ordered HgS0.25Se0.75 (space group P3m1) / DFT-PBEsol / V/N: 28.2 Å^3/atom
ordered Ba0.5Ca0.5ZrO3 (space group Pmm2) / rigid-ion Morse (force field) / V/N: 14.4 Å^3/atom
ordered In0.25Al0.75N (space group Cm) / PBE+D3(BJ) / V/N: 11.7 Å^3/atom
ordered Ta0.5Nb0.5C (space group P-3m1) / PET-OMAD-S (machine-learned potential) / V/N: 11.4 Å^3/atom
ordered Hg3P0.5As0.5 (space group P-6m2) / PBE+D3(BJ) / V/N: 22.3 Å^3/atom
TiV2 (space group Fd-3m), under uniaxial strain of -1.5% in the [111] direction / PET-OMat-S (machine-learned potential) / V/N: 15.0 Å^3/atom
In2Li (space group P-3m1) / PET-OMat-S (machine-learned potential) / V/N: 23.5 Å^3/atom
ordered GaP0.5As0.25Sb0.25 (space group Amm2), under uniaxial strain of -3% in the [100] direction / SevenNet-0 (machine-learned potential) / V/N: 23.0 Å^3/atom
Li2Nb2O7Pb (space group I4/mmm) / DFT-r2SCAN / V/N: 11.8 Å^3/atom
CuS3Ta (space group Pnma), biaxially strained by +1.2% in the (001) plane / PET-OMat-S+D3(BJ) (machine-learned potential) / V/N: 19.2 Å^3/atom [observed: unstrained CuS3Ta (Pnma): volume 19.80 Å³/atom (diffraction)]
niobium arsenide (space group P6_3mc) / DFT-PBE / V/N: 20.9 Å^3/atom [observed: NbAs (I41md): volume 17.39 Å³/atom (diffraction)]
Al3C3Lu (space group P6_3/mmc) / DFT-r2SCAN / V/N: 12.1 Å^3/atom
AlB3N4 (space group Imm2), under 4 GPa / PET-OMat-S+D3(BJ) (machine-learned potential) / V/N: 9.4 Å^3/atom
bismuth oxyselenide (space group I4/mmm), under uniaxial strain of +4.5% in the [001] direction / DFT-PBEsol / V/N: 18.8 Å^3/atom [observed: unstrained Bi2O2Se (I4/mmm): volume 18.49 Å³/atom (diffraction)]
In2Mn9Pr (space group P4/mbm) / DFT-PBE / V/N: 15.4 Å^3/atom
Zr2CSn MAX phase (space group P63/mmc), -0.75% biaxial strain in the (0001) plane / DFT-r2SCAN / V/N: 17.9 Å^3/atom
Na2CO3 (space group C2/m), +1.2% biaxial strain in the (001) plane / DFT-PBE / V/N: 12.1 Å^3/atom [observed: unstrained Na2CO3 (C2/m): volume 11.39 Å³/atom (110 K, diffraction)]
delta-AuSn (space group P63/mmc), +1% biaxial strain in the (10-10) plane / DFT-r2SCAN / V/N: 23.1 Å^3/atom [observed: unstrained AuSn (P63/mmc): volume 22.35 Å³/atom (diffraction)]
AsCdClMn (space group P-6m2) / PBE+D3(BJ) / V/N: 24.6 Å^3/atom
ordered AlP0.2As0.8 (space group R3m), biaxially strained by -1% in the (0001) plane / GFN1-xTB (tight binding) / V/N: 21.3 Å^3/atom
Hf4N7Ti3 (space group C2/m), under uniaxial strain of -2% in the [010] direction / DFT-PBEsol / V/N: 10.5 Å^3/atom
ordered Sn1.5Ge0.5C (space group P6_3mc), biaxially strained by -1.5% in the (0001) plane / DFT-r2SCAN / V/N: 19.4 Å^3/atom
zincblende indium phosphide (space group F-43m), under uniaxial strain of +1% in the [111] direction / GFN1-xTB (tight binding) / V/N: 26.8 Å^3/atom [observed: unstrained InP (F-43m): volume 25.03 Å³/atom (diffraction)]
Ti2W3 (space group Fmmm) / DFT-PBE / V/N: 16.4 Å^3/atom
CuF11FeZr2 (space group C2/m) / PBE+U / V/N: 14.8 Å^3/atom
Co9FeMn2 (space group P4/mmm) / DFT-PBE / V/N: 11.2 Å^3/atom
SnSiO4 (space group P21), +1.2% uniaxial strain along [100] / DFT-PBEsol / V/N: 14.8 Å^3/atom
NbO6Sr2Ti (space group P4/mmm), biaxially strained by +2.25% in the (001) plane / DFT-PBE / V/N: 13.3 Å^3/atom
GeNiSiV (space group Pmn2_1) / DFT-PBEsol / V/N: 12.6 Å^3/atom
Al2Sn (space group Immm), under 4 GPa / DFT-PBE / V/N: 19.5 Å^3/atom
MgZnO2 (space group P3m1) / vdW-DF-cx / V/N: 12.2 Å^3/atom
AgAlCoPt (space group F-43m) / DFT-PBEsol / V/N: 13.9 Å^3/atom